Compound  Space group  Case  experiment  Theory  Remark  Calculated band gap [eV]
Ge3 N8 Si3  P6̄, hexagonal  -3% biaxial strain in the (0001) plane  -  HSE06@PBE  -  4.8
CuAlI4  -  sheet, +0.5% biaxial strain in its plane  -  HSE03  -  1.4
Cu6 Ir3 Pt1  P6̄m2, hexagonal  at 8 GPa  -  PBE+D3(BJ)-ATM  -  0.0
TeO2  P43212  +1.6% biaxial strain in the (001) plane, other dimensions held  TeO2 (P41212): optical gap 3.69 eV (from a Tauc plot for an indirect gap, at room temperature, by diffuse reflectance, on a powder)  HSE06@PBE  -  3.7
Cd1 Cs2 O6 Se2  R3̄m, rhombohedral  -0.75% biaxial strain in the (10-10) plane  -  DFT-LDA  -  3.9
Pt  Fm3̄m, cubic  at 4.5 GPa  Pt (Fm-3m) at ambient pressure: band gap 0 eV (a metal, no gap)  revTPSS  -  0.0
SrPbTi2O6  P4/mmm  -3% biaxial strain in the (001) plane  Pb0.5Sr0.5TiO3 (alloy): optical gap 3.55 eV (film)  DFT-LDA  -  1.7
anatase TiO₂  I4₁/amd, tetragonal  -  band gap 3.21 eV (anatase)  HSE  -  3.5
O3 Sn1 Zn1  Pnma, orthorhombic  -  O3 Sn1 Zn1 (phase not stated): band gap 3.5 eV (1e+20 carriers per cm³)  GGA-PBEsol  -  1.2
wurtzite GaP  -  +3% biaxial strain in the (0001) plane, other dimensions held  GaP (P63mc): band gap 2.19 eV (nanostructure, film, 10 K, photoluminescence excitation)  GGA-PBEsol  -  0.8
Al1 Cu1 O6 Sn2  Pmm2, orthorhombic  -  -  HSE03  -  0.0
Ge1 Hf1 O6 Ta1  Imm2, orthorhombic  at 5 GPa  -  r²SCAN  -  0.0
CsCl-type CoAl  -  on the lattice of CoFe  unstrained CoAl (Pm-3m): band gap 0 eV (metallic, no gap)  AM05  -  0.0
Co2 Rh1 Ta1  P4/mmm, tetragonal  -  -  GGA-PBEsol  -  0.0
K1 S2 Y1  R3̄m, rhombohedral  at 2 GPa  K1 S2 Y1 (R-3m): band gap 4.01 eV (doped, band edge in photoluminescence excitation)  RPBE  -  2.5
alpha-CsSnI3  Pm-3m  +1.6% uniaxial strain along [001], other dimensions held  -  PW91  -  0.5
Ga1 N1  P6₃/mmc, hexagonal  at 1.5 GPa  Ga1 N1 (P63mc) at ambient pressure: band gap 3.39 eV (300 K)  GGA-PBE  doubtful: the pseudopotential, basis or grid may have caused an error  1.2
cubic SrTiO₃  Pm3̄m, cubic  -0.8% biaxial strain in the (001) plane  unstrained SrTiO3 (Pm-3m): band gap 3.2 eV (298 K)  PW91  -  1.8
C5 Hf4 V1  R3̄m, rhombohedral  -  -  r²SCAN  -  0.0
Al1 Nb1 O4  Cmmm, orthorhombic  -1% biaxial strain in the (001) plane  -  GW (G₀W₀@PBEsol)  -  3.1
C1 Si9  I4̄, tetragonal  -  -  AM05  -  0.7
CdS  P63mc  -  CdS (hexagonal (greenockite)): band gap 2.42 eV (direct)  DFT-LDA  -  1.0
inverse spinel MgGa2O4  Imma  -  -  HSE06@PBE  -  4.1
HgCdSTe  R3m  -  -  SCAN  -  0.0
C2 P1 Ta1  P3m1, trigonal  -  -  r²SCAN  -  0.0
cubic BaSnO3  Pm-3m  started as Pm-3m  band gap 2.99 eV (cubic perovskite, single crystal, 300 K, optical absorption)  PBE0  -  3.3
S3 Sb2  C2/m, monoclinic  -  S3 Sb2 (orthorhombic): band gap 1.7 eV (0 K, approximate)  r2SCAN+rVV10  -  1.0
Al1 Ca1 Hf1 O6 Sr1  F4̄3m, cubic  -4.5% biaxial strain in the (001) plane, other dimensions held  -  GGA-PBE  -  0.0
proustite Ag₃AsS₃  -  +3% uniaxial strain along [0001]  unstrained Ag3AsS3 (R3c): band gap 2.0 eV (approximate)  WC  -  0.7
α-SnO  -  +2% biaxial strain in the (001) plane  unstrained SnO (P4/nmm): band gap 0.7 eV (indirect, approximate)  rVV10  -  0.6
BaO  Fm-3m  on the lattice of SrO  unstrained BaO (rocksalt, Fm-3m): band gap 4.0 eV  GGA-PBE  -  1.2
CaPtCdSn  Amm2  -1.5% biaxial strain in the (010) plane  -  GGA-PBEsol  -  0.0